DFT results

When ScHfSi in P63/mmc, No. 194 is calculated with MACE-MPA-0 (machine-learned potential), the elastic stiffness coefficient c44 is 70.51 GPa, the Poisson's ratio (Hill) is 0.292, the longitudinal sound velocity vl (polycrystalline) is 4.883 km s⁻¹, the transverse elastic wave velocity in the polycrystal is 2.647 km s⁻¹ and the θD from the mean sound velocity is 332.3 K. When ordered BiTe0.5Se0.5 in P3m1, No. 156 is calculated with GFN1-xTB (tight binding), the elastic stiffness coefficient c44 is 38.88 GPa. When w-indium nitride is calculated with PBE, the elastic stiffness coefficient c44 is 46.84 GPa, the Poisson's ratio (Hill) is 0.309, the empirical-model Hv is 8.002 GPa, the longitudinal sound velocity vl (polycrystalline) is 5.372 km s⁻¹, the transverse elastic wave velocity in the polycrystal is 2.824 km s⁻¹ and the θD from the mean sound velocity is 372.4 K. In the lab, InN (P63mc) shows a nanoindentation hardness of 8.8 GPa (295 K, nanoindentation on the basal faces) and a Debye temperature of 660 K (wurtzite, calorimetric, calorimetry). In the lab, InN (P63mc) shows a C44 of 55 GPa (film, grazing-incidence inelastic x-ray scattering). We ran PET-OMAD-S (machine-learned potential) on CaHfLi2Sn4 in P4/mmm, No. 123 and found that its elastic stiffness coefficient c44 is 31.75 GPa. We ran PET-OMat-S (machine-learned potential) on NbIrAl2 in I-4m2, No. 119 and found that its elastic stiffness coefficient c44 is 58.68 GPa and its Poisson's ratio (Hill) is 0.358. We ran Stillinger-Weber (force field) on Hg7S6Se in R3m, No. 160 and found that its elastic stiffness coefficient c44 is 21.03 GPa, its Poisson's ratio (Hill) is 0.342, its longitudinal sound velocity vl (polycrystalline) is 3.528 km s⁻¹, its transverse elastic wave velocity in the polycrystal is 1.730 km s⁻¹ and its θD from the mean sound velocity is 196.5 K. We ran PET-OMat-S (machine-learned potential) on NiAs-type molybdenum mononitride and found that its elastic stiffness coefficient c44 is 133.4 GPa, its Poisson's ratio (Hill) is 0.319, its longitudinal sound velocity vl (polycrystalline) is 7.445 km s⁻¹, its transverse elastic wave velocity in the polycrystal is 3.841 km s⁻¹ and its θD from the mean sound velocity is 592.8 K. We ran PET-OMat-S (machine-learned potential) on CaHfAg2Sn4 in P4/mmm and found that its elastic stiffness coefficient c44 is 17.71 GPa. We ran PBEsol on cubic tetranickel nitride and found that its elastic stiffness coefficient c44 is 46.82 GPa, its largest local spin magnetic moment μ_spin is 0.654 μB, its Poisson's ratio (Hill) is 0.361, its longitudinal sound velocity vl (polycrystalline) is 6.312 km s⁻¹, its transverse elastic wave velocity in the polycrystal is 2.942 km s⁻¹ and its θD from the mean sound velocity is 459.2 K. We ran SevenNet-0 (machine-learned potential) on La2TiScO6 in P4/mmm, No. 123 and found that its elastic stiffness coefficient c44 is 45.60 GPa. When CoZnOTe in P3m1, No. 156 is calculated with CHGNet 0.3.0 (machine-learned potential), the elastic stiffness coefficient c44 is 5.13 GPa, the Poisson's ratio (Hill) is 0.406, the longitudinal sound velocity vl (polycrystalline) is 2.952 km s⁻¹, the transverse elastic wave velocity in the polycrystal is 1.175 km s⁻¹ and the θD from the mean sound velocity is 149.8 K. We ran PBEsol on TiCo in Pm-3m, No. 221 (remark: not the ground state) and found that its elastic stiffness coefficient c44 is 64.73 GPa and its largest local spin magnetic moment μ_spin is 0.750 μB. Measurements on it find a C44 of 68 GPa (rectangular parallelepiped resonance). We ran EAM (force field) on Ni3Pd in P-6m2, No. 187 and found that its elastic stiffness coefficient c44 is 42.28 GPa, its Poisson's ratio (Hill) is 0.327, its longitudinal sound velocity vl (polycrystalline) is 4.712 km s⁻¹, its transverse elastic wave velocity in the polycrystal is 2.387 km s⁻¹ and its θD from the mean sound velocity is 346.6 K. We ran PBE on B2 ScCd in Pm-3m (at 1 GPa) and found that its elastic stiffness coefficient c44 is 59.72 GPa, its Poisson's ratio (Hill) is 0.293, its longitudinal sound velocity vl (polycrystalline) is 4.450 km s⁻¹, its transverse elastic wave velocity in the polycrystal is 2.405 km s⁻¹ and its θD from the mean sound velocity is 285.4 K. When Cd6SeTe5 in P-3m1, No. 164 is calculated with PET-MAD-S 1.6 (machine-learned potential), the elastic stiffness coefficient c44 is 27.31 GPa, the Poisson's ratio (Hill) is 0.286, the longitudinal sound velocity vl (polycrystalline) is 3.486 km s⁻¹, the transverse elastic wave velocity in the polycrystal is 1.907 km s⁻¹ and the θD from the mean sound velocity is 210.2 K. When NaCl-type hafnium monoboride is calculated with PBEsol, the elastic stiffness coefficient c44 is 56.90 GPa, the Poisson's ratio (Hill) is 0.282, the longitudinal sound velocity vl (polycrystalline) is 5.181 km s⁻¹, the transverse elastic wave velocity in the polycrystal is 2.854 km s⁻¹ and the θD from the mean sound velocity is 395.0 K. We ran SevenNet-0 (machine-learned potential) on ordered CdS0.5Se0.5 in P3m1, No. 156 and found that its elastic stiffness coefficient c44 is 12.81 GPa. When ordered Ge0.9Si0.1 in I-4m2, No. 119 is calculated with PET-OMAD-S (machine-learned potential), the elastic stiffness coefficient c44 is 50.92 GPa, the Poisson's ratio (Hill) is 0.245, the empirical-model Hv is 6.199 GPa, the longitudinal sound velocity vl (polycrystalline) is 4.911 km s⁻¹, the transverse elastic wave velocity in the polycrystal is 2.854 km s⁻¹ and the θD from the mean sound velocity is 334.1 K. We ran PET-OMat-S (machine-learned potential) on Hg6SSe4Te in P3m1 and found that its elastic stiffness coefficient c44 is 12.30 GPa, its Poisson's ratio (Hill) is 0.340, its longitudinal sound velocity vl (polycrystalline) is 2.787 km s⁻¹, its transverse elastic wave velocity in the polycrystal is 1.372 km s⁻¹ and its θD from the mean sound velocity is 145.7 K. We ran PBEsol on Ga3InSb4 in R3m (remark: doubtful: the cell isn't fully relaxed) and found that its elastic stiffness coefficient c44 is 23.71 GPa. We ran PBEsol on ordered In0.75Al0.25As in P3m1, No. 156 and found that its elastic stiffness coefficient c44 is 22.24 GPa. When Co2PdSi6 in P-3m1, No. 164 is calculated with PET-OMat-S (machine-learned potential), the elastic stiffness coefficient c44 is 55.56 GPa. We ran revTPSS on rocksalt scandium antimonide and found that its elastic stiffness coefficient c44 is 23.52 GPa. We ran EAM (force field) on Fe3Pd4Pt in I4/mmm, No. 139 and found that its elastic stiffness coefficient c44 is 90.74 GPa, its Poisson's ratio (Hill) is 0.350, its longitudinal sound velocity vl (polycrystalline) is 4.706 km s⁻¹, its transverse elastic wave velocity in the polycrystal is 2.262 km s⁻¹ and its θD from the mean sound velocity is 317.2 K. We ran PBE on CaF2-type PtGa2 and found that its elastic stiffness coefficient c44 is 24.66 GPa. We ran PET-OMat-S (machine-learned potential) on TiMoC in P3m1, No. 156 and found that its elastic stiffness coefficient c44 is 65.60 GPa, its Poisson's ratio (Hill) is 0.317, its longitudinal sound velocity vl (polycrystalline) is 6.933 km s⁻¹, its transverse elastic wave velocity in the polycrystal is 3.590 km s⁻¹ and its θD from the mean sound velocity is 513.0 K. When NbMo in Pm-3m, No. 221 is calculated with r²SCAN, the elastic stiffness coefficient c44 is 57.58 GPa, the Poisson's ratio (Hill) is 0.345, the longitudinal sound velocity vl (polycrystalline) is 5.963 km s⁻¹, the transverse elastic wave velocity in the polycrystal is 2.902 km s⁻¹ and the θD from the mean sound velocity is 378.6 K. Experiment gives Nb0.5Mo0.5 (alloy, bcc, Im-3m) a Debye temperature of 380 K (calorimetric). We ran r²SCAN on Hg3S2Te in P3m1, No. 156 and found that its elastic stiffness coefficient c44 is 10.46 GPa, its Poisson's ratio (Hill) is 0.380, its longitudinal sound velocity vl (polycrystalline) is 2.973 km s⁻¹, its transverse elastic wave velocity in the polycrystal is 1.307 km s⁻¹ and its θD from the mean sound velocity is 142.9 K. We ran PET-OMAD-S (machine-learned potential) on GaBPSb in R3m, No. 160 and found that its elastic stiffness coefficient c44 is 44.25 GPa, its Poisson's ratio (Hill) is 0.243, its empirical-model Hv is 8.111 GPa, its longitudinal sound velocity vl (polycrystalline) is 5.554 km s⁻¹, its transverse elastic wave velocity in the polycrystal is 3.236 km s⁻¹ and its θD from the mean sound velocity is 401.4 K. We ran MACE-MPA-0 (machine-learned potential) on RuNiGe4 in R-3m, No. 166 and found that its elastic stiffness coefficient c44 is 26.20 GPa, its Poisson's ratio (Hill) is 0.400, its longitudinal sound velocity vl (polycrystalline) is 4.575 km s⁻¹, its transverse elastic wave velocity in the polycrystal is 1.871 km s⁻¹ and its θD from the mean sound velocity is 247.4 K. When RuLiGa2 in Fm-3m, No. 225 is calculated with PBEsol, the elastic stiffness coefficient c44 is 95.48 GPa and the Poisson's ratio (Hill) is 0.338. We ran PBE on L21 YCu2In and found that its elastic stiffness coefficient c44 is 43.71 GPa, its Poisson's ratio (Hill) is 0.310, its longitudinal sound velocity vl (polycrystalline) is 4.242 km s⁻¹, its transverse elastic wave velocity in the polycrystal is 2.224 km s⁻¹ and its θD from the mean sound velocity is 279.7 K.